DFT results

According to HSE06, a neutral Ba vacancy (VBa) in barium zinc oxide Ba3ZnO4 [R-3c] (simulation box of 32 atoms) has a theoretical largest eigenvalue gap in the neighborhood of the Fermi level of 2.841 eV, a theoretical energy gap between occupied and unoccupied states of 0.778 eV, a net spin magnetic moment per cell of 2 Bohr magnetons and a largest on-site spin moment of 0.615 Bohr magnetons.
At the PBEsol level, Cl replacing S (ClS) in cesium gadolinium sulfide CsGdS2 [P63/mmc] (1 out of 16) shows a theoretical largest eigenvalue gap in the neighborhood of the Fermi level of 1.704 eV and a theoretical energy gap between occupied and unoccupied states of 0.000 eV.
At the HSE06 level, a neutral Lu-on-Y antisite defect (LuY) (site 1 of 2) in lanthanum yttrium lutetium oxide La3Y2LuO9 [P3m1] (simulation box of 30 atoms) shows a theoretical largest eigenvalue gap in the neighborhood of the Fermi level of 3.133 eV and a theoretical energy gap between occupied and unoccupied states of 3.133 eV.
At the r2SCAN+D4 level, digallium triselenide [C2/m] shows a theoretical largest eigenvalue gap in the neighborhood of the Fermi level of 1.591 eV and a theoretical energy gap between occupied and unoccupied states of 1.591 eV. Measurements on Ga2Se3 (β, Cc) find a band gap of 2.04 eV (77 K, indirect, electroabsorption).
At the HSE06@PBE level, ordered Mg0.125Zn0.875O [Cm] shows a theoretical largest eigenvalue gap in the neighborhood of the Fermi level of 2.870 eV and a theoretical energy gap between occupied and unoccupied states of 2.870 eV.
At the HISS+SOC level, ordered Cd0.2Hg0.6Zn0.2S [Cm] shows a theoretical largest eigenvalue gap in the neighborhood of the Fermi level of 1.302 eV and a theoretical energy gap between occupied and unoccupied states of 1.302 eV.
At the HSE06 level, Hf replacing Bi (HfBi) in monoclinic Ba2BiSbO6 (1 out of 4) shows a theoretical largest eigenvalue gap in the neighborhood of the Fermi level of 2.664 eV and a theoretical energy gap between occupied and unoccupied states of 0.000 eV.
At the HSE06 level, mullite-type Bi2Fe4O9 (remark: not the ground state) shows a theoretical largest eigenvalue gap in the neighborhood of the Fermi level of 2.809 eV, a theoretical energy gap between occupied and unoccupied states of 2.809 eV and a largest on-site spin moment of 4.256 Bohr magnetons. Experimentally, it has a band gap of 2.1 eV (approximate value) and an ordered moment of 3.52 μB (single crystal, for Fe, 15 K, single-crystal neutron diffraction).
According to LDA, Hg substituting for In (site 2 of 2) in Zn3In2Se6 [R3] (1 in 6) has a theoretical largest eigenvalue gap in the neighborhood of the Fermi level of 0.657 eV and a theoretical energy gap between occupied and unoccupied states of 0.000 eV.
According to HSE06, Rb2TeBr4I2 [I4/m] has a theoretical largest eigenvalue gap in the neighborhood of the Fermi level of 2.463 eV and a theoretical energy gap between occupied and unoccupied states of 2.463 eV.
At the PBEsol level, Ru substituting for W in scheelite-type BaWO4 [I41/a] (1 in 4) shows a theoretical largest eigenvalue gap in the neighborhood of the Fermi level of 1.849 eV and a theoretical energy gap between occupied and unoccupied states of 0.585 eV.
At the HLE16 level, ordered Hf0.5Zr0.5S1.75Se0.25 [P3m1] shows a theoretical largest eigenvalue gap in the neighborhood of the Fermi level of 0.798 eV and a theoretical energy gap between occupied and unoccupied states of 0.798 eV.